Computed values

AlInLi2 (Fm-3m); PBE; ρ: 3.688 g/cm^3; mean NN distance: 2.834 Å; lattice parameter along the a axis: 6.545 Å; mean In-site bond distance (CN = 8): 2.834 Å
AuRbO2 (Cmcm); PBEsol; ρ: 6.089 g/cm^3; mean NN distance: 2.195 Å; lattice parameter along the a axis: 4.715 Å; unit-cell edge length b: 12.08 Å; cell length c: 6.020 Å; mean Rb-site bond distance (CN = 9): 3.099 Å; vs measured: density = 6.2 g/cm³ (KCuO2 type, X-ray diffraction), a = 4.56, b = 12.3, c = 5.96 Å (on the paper's own axes)
Ti2SrSnO6 (Fm-3m); r2SCAN; ρ: 5.500 g/cm^3; mean NN distance: 2.121 Å; lattice parameter along the a axis: 7.834 Å; mean Sn-site bond distance (CN = 12): 2.770 Å
B2 titanium aluminide (Pm-3m); PBE; ρ: 3.846 g/cm^3; mean NN distance: 2.758 Å; lattice parameter along the a axis: 3.185 Å; closest interatomic contact involving aluminum: 2.758 Å; vs measured: TiAl (P4/mmm): density = 3.9 g/cm³
RuZrSr2O6 (P4/mcc); PBE; ρ: 5.772 g/cm^3; mean NN distance: 2.146 Å; lattice parameter along the a axis: 5.701 Å; cell length c: 8.205 Å
AlScB2N4 (P1), P1 atomic arrangement with 67% mixed pairs; PBEsol (remark: doubtful: the cells may differ in a second way, such as a distortion that only some of them made, so their differences needn't come from the stated change); ρ: 2.874 g/cm^3; mean NN distance: 1.579 Å; lattice parameter along the a axis: 5.519 Å; unit-cell edge length b: 5.840 Å; cell length c: 8.414 Å
GeZnO2 (P3m1); PBE; ρ: 4.511 g/cm^3; mean NN distance: 1.998 Å; lattice parameter along the a axis: 3.266 Å; cell length c: 6.774 Å; mean Ge-site bond distance (CN = 4): 2.380 Å
SnAg (Pmmn); PBE; ρ: 8.350 g/cm^3; mean NN distance: 2.998 Å; lattice parameter along the a axis: 3.239 Å; unit-cell edge length b: 4.053 Å; cell length c: 6.863 Å; mean Sn-site bond distance (CN = 12): 3.263 Å
W4S5Se3 (Pm), Pm atomic arrangement with 46% mixed pairs; PBE+D3(BJ); ρ: 8.543 g/cm^3; mean NN distance: 2.438 Å; lattice parameter along the a axis: 5.536 Å; unit-cell edge length b: 3.199 Å; cell length c: 12.43 Å; β angle of the conventional unit cell: 90.47 deg
delta-titanium nitride, [001] axis strained uniaxially by -0.8%; PBEsol; ρ: 5.553 g/cm^3; mean NN distance: 2.086 Å; shortest Ti–X distance (X in the first shell): 2.086 Å; longest center-to-vertex distance in the Ti coordination polyhedron: 2.106 Å; average transverse strain: 0.124 %; vs measured: unstrained TiN (Fm-3m): density = 5.43 g/cm³ (theoretical (fully dense) value)
PbInSe (R-3m); rev-vdW-DF2; ρ: 6.638 g/cm^3; mean NN distance: 2.808 Å; lattice parameter along the a axis: 4.250 Å; cell length c: 38.47 Å; mean Se-site bond distance (CN = 3): 2.721 Å
AlBi2TiO6 (R3); PBEsol; ρ: 8.428 g/cm^3; mean NN distance: 2.006 Å; lattice parameter along the a axis: 5.516 Å; cell length c: 13.21 Å; mean Ti-site bond distance (CN = 6): 2.017 Å
TiZrBa2O6 (Fm-3m); PBE; ρ: 6.048 g/cm^3; mean NN distance: 2.197 Å; lattice parameter along the a axis: 8.242 Å; mean Ba-site bond distance (CN = 4): 2.914 Å
TaAg2AsO6 (R-3); PBE; ρ: 8.328 g/cm^3; mean NN distance: 1.995 Å; lattice parameter along the a axis: 5.411 Å; cell length c: 13.39 Å; average distance from the Ag site to the atoms in its nearest-neighbour shell: 2.528 Å
CdHg3S3Te (Pmm2); PBEsol; ρ: 8.805 g/cm^3; mean NN distance: 2.717 Å; lattice parameter along the a axis: 3.921 Å; unit-cell edge length b: 5.645 Å; cell length c: 7.992 Å; mean Hg-site bond distance (CN = 6): 2.813 Å
In4PAs3 (Amm2); PBE; ρ: 5.155 g/cm^3; mean NN distance: 2.633 Å; lattice parameter along the a axis: 4.333 Å; unit-cell edge length b: 8.673 Å; cell length c: 12.26 Å; mean In-site bond distance (CN = 4): 2.655 Å
LaCsP2O7 (P4/mmm); r2SCAN; ρ: 5.440 g/cm^3; mean NN distance: 1.896 Å; lattice parameter along the a axis: 3.389 Å; cell length c: 11.84 Å; mean P-site bond distance (CN = 5): 1.715 Å
Ba2SnPbO6 (I4/m); PBEsol; ρ: 7.806 g/cm^3; mean NN distance: 2.214 Å; lattice parameter along the a axis: 5.902 Å; cell length c: 8.509 Å; mean Sn-site bond distance (CN = 6): 2.070 Å
Ti2CN (C2/m); r2SCAN; ρ: 5.141 g/cm^3; mean NN distance: 2.124 Å; lattice parameter along the a axis: 9.578 Å; unit-cell edge length b: 4.284 Å; cell length c: 6.062 Å; β angle of the conventional unit cell: 108.4 deg
Hf8C5 (R-3m); r2SCAN; ρ: 12.53 g/cm^3; mean NN distance: 2.267 Å; lattice parameter along the a axis: 6.543 Å; cell length c: 15.95 Å; average distance from the Hf site to the atoms in its nearest-neighbour shell: 2.280 Å
rock-salt SrTe (Fm-3m); PBEsol; ρ: 4.938 g/cm^3; mean NN distance: 3.308 Å; lattice parameter along the a axis: 6.615 Å; mean Sr-site bond distance (CN = 6): 3.308 Å; vs measured: density = 4.83 g/cm³ (rock-salt), a = 6.65 Å (rock salt)
NiMoSi2 (P21); PBEsol; ρ: 6.828 g/cm^3; mean NN distance: 2.369 Å; lattice parameter along the a axis: 4.707 Å; unit-cell edge length b: 4.615 Å; cell length c: 4.720 Å; β angle of the conventional unit cell: 90.04 deg
InGaP2 (P3m1); PBEsol; ρ: 4.511 g/cm^3; mean NN distance: 2.405 Å; lattice parameter along the a axis: 3.986 Å; cell length c: 6.594 Å; mean P-site bond distance (CN = 4): 2.453 Å
AlNiCo (F-43m); r2SCAN; ρ: 5.888 g/cm^3; mean NN distance: 2.366 Å; lattice parameter along the a axis: 5.464 Å; mean Ni-site bond distance (CN = 8): 2.366 Å